BEEF-vdW run on MgInGaSiO₆ (space group R3, No. 146) finished: directionally averaged hole effective mass (harmonic mean) = 1.900 m0
r²SCAN run on Ta₄N₅ (space group I4/m, No. 87) finished: unit cell dimension a = 6.876 Å, unit-cell parameter c = 4.272 Å, mass density = 13.05 g cm⁻³, avg. NN distance r_NN = 2.106 Å, shortest Ta–neighbor distance in the first coordination shell = 2.074 Å, maximum distance from Ta to its first-shell neighbors = 2.214 Å; vs experiment: a = 6.835, c = 4.272 Å
HSE run on Al₆PSb₅ (space group Pmmm, No. 47), P = 3 GPa finished: D(E) averaged from about 0.4 eV below to about 0.4 eV above E_F = 0.389 states/eV per atom
PBEsol+DMFT run on VReSe3Te (space group Pm), -3% biaxial strain in the (001) plane, other dimensions held finished: highest long-lived on-site d-electron moment in the paramagnetic (PM) phase = 0.139 μB, largest unscreened (instantaneous) d-shell local moment = 1.782 μB, QP mass enhancement = 1.095
HSE run on ZrNi₂As₂ (space group I4/mmm, No. 139) (remark: doubtful: it includes the strain energy of another functional's geometry) finished: enthalpy of formation = -0.65 eV atom⁻¹
AM05+SOC run on CeLi₂In (space group Fm3̄m, No. 225) finished: D(E) averaged from about 0.4 eV below to about 0.4 eV above E_F = 2.179 states/eV per atom, largest on-site spin moment = 0.775 μB, maximum absolute site-resolved orbital moment m_orb = 1.063 μB
MACE-MPA-0+D3(BJ) (machine-learned potential) run on zirconium disulfide (space group P6₃mc, No. 186), biaxially strained by -1% in the (0001) plane finished: strain-induced change in total energy = 2.479 meV atom⁻¹, direction-averaged in-plane stress σ_ip (positive for tension) = -1.811 GPa
RS-DDH run on CS₁₄ (space group R3̄m, No. 166), P = 4 GPa finished: calculated bandgap = 3.56 eV
HSE run on HgCdSeTe (space group P3m1, No. 156), +1.2% strain applied along the [11̄00] axis finished: calculated bandgap = 0.18 eV
r²SCAN0 run on Y₄Hf₃Zr₃O₁₈ (space group Cm, No. 8) finished: calculated bandgap = 5.60 eV
GAM run on Au₂Sn₃Pb (space group P4₂/mcm, No. 132) (remark: doubtful: the k-mesh, or the interpolation on it, may be too coarse) finished: D(E) averaged from about 0.4 eV below to about 0.4 eV above E_F = 0.626 states/eV per atom
HSE run on Cs₂PdHgBr₆ (space group I4/mmm, No. 139) finished: calculated bandgap = 2.52 eV
r²SCAN+D3(BJ) run on arsenic monoselenide (space group P2₁/c, No. 14), +2% strain applied along the [010] axis finished: directionally averaged hole effective mass (harmonic mean) = 0.841 m0
r²SCAN run on MnRh2In (space group P4/mmm), -1% biaxial strain in the (001) plane finished: D(E) averaged from about 0.2 eV below to about 0.2 eV above E_F = 0.411 states/eV per atom, mean Fermi velocity ⟨v_F⟩ = 4.247 10⁵ m/s, spin polarization near E_F = 44.30 %, largest on-site spin moment = 4.014 μB, strain-induced change in total energy = 2.315 meV atom⁻¹, direction-averaged in-plane stress σ_ip (positive for tension) = -2.416 GPa
BEEF-vdW run on MnNiGa₄ (space group P4/mmm, No. 123) finished: net magnetic moment μ = 0.37 μ_B/atom
HSE run on Cu₂HgSnS₄ (space group I4̄2m, No. 121) finished: calculated bandgap = 0.74 eV; vs experiment: band gap = 0.9 eV (powder, diffuse reflectance)
SevenNet-l3i5 (machine-learned potential) run on La₂LuSn₂ (space group Immm, No. 71) finished: mean atomic volume = 32.1 Å3/atom
PBEsol+U+SOC run on Eu2PtCuAl4 (space group Amm2) finished: calculated bandgap = 0.00 eV
PBEsol+DMFT run on Hf₂Mn₃Fe (space group R3̄m, No. 166), biaxially strained by +1.5% in the (101̄0) plane finished: calculated bandgap = 0.00 eV
r²SCAN run on Nb₆AlGaC₂ (space group Amm2, No. 38), biaxially strained by +1% in the (010) plane finished: D(E) averaged from about 0.2 eV below to about 0.2 eV above E_F = 0.414 states/eV per atom, strain-induced change in total energy = 2.428 meV atom⁻¹, direction-averaged in-plane stress σ_ip (positive for tension) = 2.644 GPa
GGA-PBEsol run on CdIn₄P₄S (space group R3m, No. 160) finished: calculated direct band gap = 0.460 eV
TM run on KWOsO₆ (space group P312, No. 149) finished: photon energy at which the absorption coefficient reaches 10 μm⁻¹ = 2.279 eV, R(589 nm) = 24.86 %, refractive index n (λ = 589 nm) = 2.985, Im(ñ) at 589 nm = 0.097, refractive index n (λ = 193 nm) = 2.219, Im(ñ) at 193 nm = 0.904
mBEEF run on WAu₇ (space group Fm3̄m, No. 225) finished: enthalpy of formation = 0.37 eV atom⁻¹
r²SCAN run on Co6Sn5Al (space group Cmmm), +2.4% biaxial strain in the (010) plane finished: unit cell dimension a = 4.457 Å, lattice parameter b = 12.74 Å, unit-cell parameter c = 6.298 Å, mass density = 9.047 g cm⁻³, avg. NN distance r_NN = 2.604 Å, shortest Co–neighbor distance in the first coordination shell = 2.584 Å